First-principles data

## rhombohedral InGa2AlO6 in #146, Cd at the In position (Cd(In)), site fraction 1/4
DFT-LDA results
substitution energy: 3.18 eV

## (11-20)-oriented rhombohedral ordered Mg0.5Zn0.5Te surface in #160, t_film = 11.0 Å
r2SCAN meta-GGA results
electron affinity: 3.26 eV

## trigonal InGaPAs in #156
GGA-PBE results
remark: doubtful: it includes the strain energy of another functional's geometry
energy of formation: -0.28 eV/atom

## hexagonal TiSSe in #186
DFT-LDA results
remark: doubtful: it includes the strain energy of another functional's geometry
energy of formation: -1.17 eV/atom

## (110)-oriented orthorhombic PtNiAl2 surface in #47, t_film = 8.5 Å
LDA (VWN) results
remark: doubtful: it includes the strain energy of another functional's geometry
surface energy: 1.60 J/m2

## rhombohedral ordered Ge1.5Si1.5N4 in #146, O at the N position (O(N)) (next to 3 Ge), site fraction 1/16
GGA-PBE results
theoretical widest gap near the Fermi level: 2.020 eV
theoretical gap between filled and empty levels: 0.000 eV

## (010)-oriented orthorhombic WSiGe surface in #59, t_film = 16.1 Å
revPBE results
density of states within about 0.2 eV of the Fermi level: 0.550 states/eV per atom

## orthorhombic Sn3SbAs2 in #71
DFT-LDA results
bulk modulus: 69 GPa

## orthorhombic GaSbP2 in #46
GGA-PBEsol results
volume: 21.9 Å³/atom

## (010)-oriented monoclinic InSc2BN4 surface in #8, t_film = 5.2 Å
GGA-PBE results
remark: doubtful: it includes the strain energy of another functional's geometry
surface energy: 0.91 J/m2

## (11-20)-oriented rhombohedral ordered Hg0.8Zn0.2S surface in #160, t_film = 4.2 Å
GGA-PBE results
ionization energy: 5.73 eV

## (100)-oriented monoclinic aluminium niobate surface in #12, t_film = 5.8 Å
GGA-PBE results
ionization energy: 7.49 eV

## InAlAsSb in P3m1, (11-20) surface, 6.4 Å film
DFT-LDA results
electron affinity: 4.79 eV

## tetragonal SrTl in #123, Ba at the Sr position (Ba(Sr)), 1-in-16 doping, with +2.4% equibiaxial strain parallel to (001)
MACE-MPA-0 (machine-learned potential) results
substitution energy: 0.09 eV

## rhombohedral ordered Ge0.1Si0.9 in #160, Al at the Si position (Al(Si)) (site 4 of 9), site fraction 1/36
r2SCAN meta-GGA results
substitution energy: 0.95 eV

## MgZnO2 in Cm
GGA-PBEsol results
lattice constant a: 11.77 Å
lattice constant b: 3.269 Å
lattice constant c: 7.621 Å

## rhombohedral InGaSSe in #160
PBE+D3(BJ) results
remark: without LO-TO splitting
top optical phonon: 297 cm-1

## hcp Ag in P63/mmc, (0001) surface, 7.2 Å film
MEAM (force field) results
surface energy: 0.82 J/m2
lab value: Ag (Fm-3m): mean surface energy 1.14 J/m² (crystal-vapor)

## orthorhombic RuNbO4 in #65, neutral O vacancy defect (Vac(O)) (next to 1 Nb and 2 Ru), calculated in a cell of 24 atoms
r2SCAN meta-GGA results
mean outward shift of the defect site's first shell of neighbours: -0.386 Å
largest shift of a host atom: 0.646 Å

## monoclinic SnGeCSi9 in #8, Co at the Si position (Co(Si)) (site 6 of 9), dopant: Co, 11.1%
GGA-PBEsol results
density of states within about 0.4 eV of the Fermi level: 0.333 states/eV per atom

## tetragonal BaBiO2Br in #107
GGA-PBE results
theoretical band gap: 1.81 eV

## (100)-oriented tetragonal CaMnSi surface in #129, t_film = 7.9 Å
DFT-LDA results
work function: 3.35 eV

## (100)-oriented orthorhombic nickel germanide surface in #62, t_film = 8.0 Å
DFT-LDA results
density of states within about 0.2 eV of the Fermi level: 0.575 states/eV per atom

## SbNbS4 in P-6m2, W substituting for Nb, 1 in 4
r2SCAN meta-GGA results
density of states within about 0.4 eV of the Fermi level: 0.444 states/eV per atom

## Si3As4 in P-43m
PET-OMAD-S (machine-learned potential) results
volume: 21.1 Å³/atom

## cubic B4Sb3As in #215
GGA-PBE results
remark: doubtful
static permittivity: 11.8

## (001)-oriented monoclinic RuCo5 surface in #10, t_film = 18.6 Å
r2SCAN meta-GGA results
density of states within about 0.2 eV of the Fermi level: 0.791 states/eV per atom
spin polarisation near the Fermi level: -40.31 %
largest spin moment on one atom: 1.995 μB

## hexagonal La2PtZnGe2 in #187, neutral Ge vacancy defect (Vac(Ge)) (next to 3 Pt), calculated in a cell of 24 atoms
GGA-PBEsol results
mean outward shift of the defect site's first shell of neighbours: 0.019 Å
largest shift of a host atom: 0.058 Å

## hexagonal ScAuSi in #187
r2SCAN meta-GGA results
volume: 17.7 Å³/atom
lab value: volume 17.42 Å³/atom (diffraction)

## orthorhombic ordered MnSe0.75Te0.25 in #38, ultrathin sheet, 1-layer
PBE+D3(BJ) results
net moment: 0.70 μB/atom

## cubic ordered CdTe0.25S0.75 in #215
CHGNet 0.3.0+D3(BJ) (machine-learned potential) results
bulk modulus: 52 GPa

## VHfS4 in P2/m, sheet, 2 layers
r2SCAN+rVV10 results
work function: 6.17 eV